[Boltzmann equation in r2SCAN] GeS4Zn2 (I-4, tetragonal), temperature: 300: orientation-averaged phonon thermal conductivity at room temperature from r²SCAN Boltzmann transport calculations = 11.12 W/(m·K), κ_lat along the lowest-conductivity axis (T = 300 K, r²SCAN) = 10.4 W/(m·K), ratio of κL in the most conductive direction to that in the least conductive at room temperature (Boltzmann transport, r²SCAN) = 1.10, mean relative spectral width of the phonon modes at room temperature from Boltzmann transport theory at the r²SCAN level = 0.96 %, fractional contribution of intermode tunnelling to κph at room temperature from the phonon Boltzmann equation in r2SCAN = 0.65 %
[DFT (PBEsol)] N4Y3Zr2 (P-3m1, trigonal), (0001) face: specific surface energy = 1.05 J m⁻²
[HSE06, with r2SCAN's spin-orbit correction] Cu2GaInTe4 (I-4, tetragonal): computed photodiode band gap = 0.97 eV
[r2SCAN, from the Fermi surface] Ge3Ta5 (I4/mcm, tetragonal): average unscreened plasma frequency = 3.94 eV
[B3LYP] S4SiZn2 (I-42m, tetragonal): computed band-gap energy = 4.01 eV
[HSE06+D3] As2S2Se (R-3m, rhombohedral): computed band-gap energy = 1.18 eV; vs experiment: As2S2Se (amorphous): optical gap = 1.79 eV (298 K, glass; edge at 15% transmission, 0.178 cm thick (absorption about 8 cm-1), optical transmission)
[DFT (r2SCAN)] cubic ruthenium ditelluride: phononic thermal conductivity κph parallel to the crystallographic a axis at room temperature from the BTE at the r2SCAN level = 16.97 W/(m·K), phonon thermal conductivity along b at room temperature from r²SCAN Boltzmann transport calculations = 16.97 W/(m·K), lattice thermal conductivity κL in the c direction at room temperature from the phonon BTE with the r2SCAN functional = 16.97 W/(m·K), phonon MFP at 50% of cumulative κL at room temperature from the Boltzmann transport equation with r2SCAN = 58.7 nm, isotopically pure average lattice thermal conductivity at room temperature (r2SCAN, BTE) = 19.30 W/(m·K), relative weight of four-phonon processes in the scattering of heat-conducting phonons at room temperature (r2SCAN Boltzmann transport) = 5.0 %
[Boltzmann equation in r2SCAN] GeMgO6Te (P312, trigonal), temperature: 300: average κL (r2SCAN, 300 K) = 13.1 W/(m·K), worst-direction phonon thermal conductivity kph at room temperature (Boltzmann transport, r2SCAN) = 7.15 W/(m·K), ratio of κL in the most conductive direction to that in the least conductive at room temperature (Boltzmann transport, r²SCAN) = 2.25, mean relative spectral width of the phonon modes at room temperature from Boltzmann transport theory at the r²SCAN level = 1.18 %, fractional contribution of intermode tunnelling to κph at room temperature from the phonon Boltzmann equation in r2SCAN = 1.89 %
[hybrid DFT (HSE06)] AsSe2Te (P1, triclinic): computed minimum direct energy gap = 1.81 eV
[Boltzmann equation in r2SCAN, with Se's mass set to 127.6] chalcopyrite copper aluminum selenide (I-42d, tetragonal), temperature: 300, mass of: Se, mass: 127.6: average lattice thermal conductivity at room temperature (BTE, r2SCAN) with the atomic mass of one element changed = 7.41 W/(m·K), maximum directional κL at room temperature from the r2SCAN phonon Boltzmann transport equation with one element's mass modified = 7.67 W/(m·K), lowest directional κL at room temperature (r2SCAN, phonon BTE, mass of one element altered) = 7.28 W/(m·K), lattice thermal conductivity anisotropy κ_max/κ_min at room temperature with one element's mass changed (BTE, r2SCAN) = 1.05, r2SCAN BTE isotope-pure κph at room temperature, averaged over directions, with one element assigned a different mass = 7.54 W/(m·K), average phonon linewidth-to-frequency ratio at room temperature from the r2SCAN Boltzmann transport equation with the mass of one element modified = 1.32 %
[phonons at Γ and the response to a field (r2SCAN+rVV10)] Rb2Sn2O3 (I213): ε_static as supplied to AMSET = 8.0, effective polar optical phonon energy = 42 meV
[DFT (r2SCAN)] N2OTi6 (Pnnm, orthorhombic), (1 0 3) face: specific surface energy = 2.49 J m⁻²
[DFT (r2SCAN)] HgO4Zn3 (Pmn21, orthorhombic): shear modulus of elasticity = 29 GPa, elastic modulus = 81 GPa
[DFT (r2SCAN)] CaGa2O4 (P21/c): phononic thermal conductivity κph parallel to the crystallographic a axis at room temperature from the BTE at the r2SCAN level = 2.13 W/(m·K), phonon thermal conductivity along b at room temperature from r²SCAN Boltzmann transport calculations = 2.22 W/(m·K), lattice thermal conductivity κL in the c direction at room temperature from the phonon BTE with the r2SCAN functional = 2.42 W/(m·K), phonon MFP at 50% of cumulative κL at room temperature from the Boltzmann transport equation with r2SCAN = 29.4 nm, isotopically pure average lattice thermal conductivity at room temperature (r2SCAN, BTE) = 2.26 W/(m·K), relative weight of four-phonon processes in the scattering of heat-conducting phonons at room temperature (r2SCAN Boltzmann transport) = 13.6 %
[hybrid DFT (HSE06)] marcasite-type ruthenium diphosphide: mean atomic volume = 14.3 A^3/atom; vs experiment: volume = 14.42 Å³/atom (diffraction)
[AMSET without the carriers' screening of phonons (r2SCAN's bands fitted to HSE06's, with spin-orbit coupling)] cubic barium metastannate (Pm-3m, cubic): polar optical phonon (POP) fraction of intrinsic hole scattering at 900 K = 98 %, p-type power factor anisotropy at 900 K (AMSET, best-axis peak over worst-axis value at the same doping) = 1.0, p-type PF_max (AMSET, best axis, 900 K) = 6.3 μW/(cm K²), p-type conductivity at p = 10¹⁹ cm⁻³ and 900 K (AMSET) = 1 S/cm, μp from AMSET at 900 K and 10¹⁹ holes/cm³ = 1 cm²/Vs
[r2SCAN+U] CrO3Rb2 (P21/m, monoclinic): formation energy from the elements = -1.96 eV/atom
[G0W0 from r2SCAN, with spin-orbit coupling where it matters, averaged at 300 K, over all directions] CNAS (Al3Ca3NbO14Si2): avg. mh* at the G0W0 level = 2.52 m₀
[DFT (r2SCAN)] AlH2K (Cmcm, orthorhombic): D_calc = 1.46 g/cm³, formation energy with respect to competing phases = 10 meV atom⁻¹, energy of cohesion = 2.53 eV/atom
[DFT (PBEsol)] CuRhZr (Cmcm, orthorhombic): D_calc = 9.05 g/cm³, formation energy with respect to competing phases = 18 meV atom⁻¹, total DOS at the Fermi energy = 0.68 per eV per atom
[DFT (r2SCAN)] FeNi2O4 (Fd-3m, cubic): shear modulus of elasticity = 60 GPa, elastic modulus = 163 GPa
[DFT (r2SCAN)] IrTaO4 (I41md): r2SCAN Boltzmann-transport lattice thermal conductivity κl along the best-conducting direction at room temperature = 14.52 W/(m·K)
[r2SCANh] Sn2Sb2Te4S (P-3m1): formation energy from the elements = -0.20 eV/atom
[PBEsol, with HSE06's band energies] Ho2O5PdRa (P4/mbm, tetragonal): electron weighted mobility μw (mobility × DOS mass^(3/2)) = 31 cm²/Vs, electron mobility along the c axis of a tetragonal, trigonal or hexagonal crystal = 3 cm²/Vs
[DFT (r2SCAN)] pyrochlore yttrium digermanate (Fd-3m, cubic), (2 1 1) face: specific surface energy = 1.81 J m⁻²
[DFT (r2SCAN)] BaNi2F6 (Pnma): formation energy from the elements = -2.89 eV/atom
[HSEsol] P2SrZr (R-3m, rhombohedral): computed band-gap energy = 0.00 eV
[DFT (r2SCAN)] GdZnSn (P63/mmc): net magnetic moment μ = 0.00 μB per atom
[phonons alone in r2SCAN, at 300 K] BaZn (Pnma): r2SCAN electron mean free path at room temperature = 2.2 nm
[r2SCAN+rVV10] Al2Mg2Te5 (P-3m1, trigonal): vdW-corrected r2SCAN phonon thermal conductivity κph in the direction of best heat conduction at room temperature = 4.6 W/(m·K)
[DFT (r2SCAN)] calcite-type zinc(II) carbonate (remark: without LO-TO splitting): ω_max(Γ) = 1417 cm⁻¹; vs experiment: highest zone-centre phonon = 1408 cm⁻¹ (powder, Raman)
[DFT (r2SCAN)] Ta3C2 (Immm): K0 = 269 GPa